First-principles data

PET-OMat-S (machine-learned potential) run on Al₄PSb₃ in Pmm2, No. 25, -1% biaxial strain parallel to (001) finished: lowest optical phonon at the zone centre (negative if imaginary) = 58.48 cm⁻¹
DFT-PBEsol run on zinc-blende SiGe, +0.75% biaxial strain parallel to (001) finished: density = 3.901 g/cm³, mean distance to the nearest neighbour = 2.406 Å, shortest distance from Si to its first shell of neighbours = 2.406 Å, longest distance from Si to its first shell of neighbours = 2.406 Å, strain normal to the (001) plane = -0.571 %
r²SCAN+SOC run on AlSe, 2D sheet, in the GaSe lattice finished: hole mass (harmonic mean over directions) = 2.829 m_e
PET-MAD-S 1.6 (machine-learned potential) run on Cu₄SbAs in P4mm, No. 99, +1.5% biaxial strain parallel to (001) finished: energy relative to the unstrained cell = 2.741 meV/atom, mean in-plane stress, positive in tension = 1.842 GPa
DFT-PBEsol run on Ge₃Sn in P3̄m1, No. 164, -1.6% biaxial strain parallel to (0001) finished: energy relative to the unstrained cell = 6.396 meV/atom, mean in-plane stress, positive in tension = -2.420 GPa
HSE06+D3(BJ) run on AgLi₂F₃ in Immm, No. 71, under 4.5 GPa finished: calculated smallest direct gap = 4.666 eV
DFT-PBE run on NaGaSi₂O₆ clinopyroxene, [100] axis strained uniaxially by +1.5% finished: energy relative to the unstrained cell = 0.972 meV/atom, uniaxial stress, positive in tension = 2.106 GPa
GW (G0W0 from PBE) run on GaAlN₂ in P3m1, No. 156, (0001) biaxial strain, ε∥ = +2.25%, ε⊥ = 0 finished: calculated smallest direct gap = 3.494 eV
PBE0 run on ZrSi₂O₆ in C222, No. 21 finished: calculated band gap = 7.47 eV
DFT-PBE run on VWCN in Pmm2, No. 25 finished: density = 11.20 g/cm³, mean distance to the nearest neighbour = 2.136 Å, lattice constant a = 2.770 Å, lattice constant b = 2.851 Å, lattice constant c = 4.897 Å, mean distance from the V site to its 6 nearest neighbours = 2.134 Å
PET-OMat-S (machine-learned potential) run on GaCrP in P6̄2m, No. 189 finished: energy of formation = -0.06 eV/atom
MACE-MPA-0 (machine-learned potential) run on Li₂TaNbO₆ in R3, No. 146, under +3.38% shear between [112̄0] and [0001] finished: energy relative to the unstrained cell = 2.542 meV/atom, shear stress = 2.218 GPa
DFT-PBE run on CdPbO₂ in P4mm, No. 99, under 3 GPa finished: hole mass (harmonic mean over directions) = 0.421 m_e
DFT-PBEsol run on BaLiAgGeSe₄ in I4̄, No. 82, [001] axis strained uniaxially by +2% finished: mean transverse strain = -0.503 %
DFT-PBEsol run on Co2NI in P3m1 (remark: doubtful) finished: density of states within about 0.2 eV of the Fermi level = 1.118 states/eV per atom, largest spin moment on one atom = 0.930 μB
DFT-PBE run on Mo₂PtAg in Pmm2, No. 25 finished: volume = 15.8 Å³/atom
DFT-PBEsol run on FeSi-type RuSi in P2₁3, No. 198 finished: lattice constant a = 4.690 Å, density = 8.315 g/cm³, mean distance to the nearest neighbour = 2.380 Å; vs expt.: a = 4.7 Å (cubic, T^4), density 8.3 g/cm³ (cubic, T^4)
DFT (LDA) run on BaSrOS in P4/mmm, No. 123 (remark: doubtful) finished: mean electron mass = 0.40 m_e
PET-OMat-S (machine-learned potential) run on Al₃Nb₃As₈ in P6̄, No. 174 finished: shear modulus (Hill average) = 8.15 GPa, Young's modulus (Hill average) = 21.42 GPa, elastic constant C11 = 46.62 GPa, elastic constant C12 = 14.17 GPa, elastic constant C13 = 9.09 GPa, elastic constant C33 = 24.50 GPa
PBE+D3(BJ) run on B2 MgAg in Pm-3m, at 8 GPa finished: volume = 16.0 Å³/atom; vs expt.: MgAg (Pm-3m) at ambient pressure: volume 16.85 Å³/atom (diffraction)
MACE-MPA-0 (machine-learned potential) run on Cd₇S₂Se₅ in R3̄m, No. 166 finished: lowest optical phonon at the zone centre (negative if imaginary) = 23.53 cm⁻¹
MACE-MPA-0 (machine-learned potential) run on CdIn2SiO6 in P-6m2 finished: volume = 13.4 Å³/atom
PBE+U run on Cu₂TlSe₂O₁₀ in C2/m, No. 12, -1.5% biaxial strain parallel to (001) finished: net moment = 0.07 μB/atom
PET-OMAD-S+D3(BJ) (machine-learned potential) run on Mo4S3Se2Te3 in Pm finished: energy of formation = -0.67 eV/atom